When rhombohedral Fe$_2$HfO$_6$Sr [R32, rhombohedral] is calculated with r2SCAN, the atomic volume is 11.5 Å³ per atom.
When bcc Fe (at 2 GPa) is calculated with r2SCAN, the atomic volume is 11.6 Å³ per atom. Experiment gives Fe (Im-3m) at ambient pressure a volume of 11.78 Å³/atom (298 K, diffraction).
When wurtzite AsGa [P6$_3$mc, hexagonal] (-0.75% uniaxial strain along [0001]) is calculated with MACE-MPA-0+D3(BJ) (machine-learned potential), the atomic volume is 22.8 Å³ per atom. When unstrained AsGa (F-43m) is measured, the volume is 22.59 Å³/atom (diffraction).
We ran GFN1-xTB (tight binding) on rhombohedral ordered Si$_{0.5}$Sn$_{0.5}$ [R3m, rhombohedral] (-1.5% biaxial strain in the (0001) plane) and found that its atomic volume is 26.6 Å³ per atom.
When tetragonal NbO$_4$Ti [I$\bar{4}$m2, tetragonal] is calculated with PBEsol, the atomic volume is 12.1 Å³ per atom.
When rhombohedral ordered Ge$_{0.125}$Si$_{0.875}$C [R3m, rhombohedral] is calculated with PET-OMat-S (machine-learned potential), the atomic volume is 10.7 Å³ per atom.
We ran PET-OMat-S (machine-learned potential) on MnP-type PtGe [Pnma] and found that its atomic volume is 16.8 Å³ per atom. As measured, PtGe (Pnma) has a volume of 16.14 Å³/atom (diffraction).
We ran PBEsol on TiB [Pnma] and found that its atomic volume is 10.4 Å³ per atom. Measurements on TiB (Pnma) find a volume of 10.67 Å³/atom (diffraction).
We ran PET-OMat-S (machine-learned potential) on orthorhombic N$_2$VW [Imm2, orthorhombic] and found that its atomic volume is 9.5 Å³ per atom.
We ran PBE on SnGe [F-43m] and found that its atomic volume is 30.0 Å³ per atom.
We ran PBE+D3(BJ) on hexagonal Ga$_4$N$_3$P [P$\bar{6}$m2, hexagonal] and found that its atomic volume is 17.7 Å³ per atom.
When rhombohedral HgO$_3$Zn$_2$ [R3, rhombohedral] (+2.4% biaxial strain in the (0001) plane) is calculated with SevenNet-0+D3(BJ) (machine-learned potential), the atomic volume is 14.2 Å³ per atom.
When monoclinic Cu$_3$Ni$_3$Sn$_2$ [Pm, monoclinic] is calculated with LDA, the atomic volume is 12.6 Å³ per atom.
We ran PET-OMat-S (machine-learned potential) on trigonal Al$_3$BN$_4$ [P3m1, trigonal] (at 6 GPa) and found that its atomic volume is 9.3 Å³ per atom.
We ran PBE+D3(BJ) on rhombohedral BInN$_2$ [R3, rhombohedral] (at 5 GPa) and found that its atomic volume is 11.7 Å³ per atom.
We ran MACE-MPA-0 (machine-learned potential) on tetragonal Co$_3$Fe$_2$Ni$_3$ [P$\bar{4}$m2, tetragonal] (-1.6% biaxial strain in the (001) plane) and found that its atomic volume is 11.1 Å³ per atom.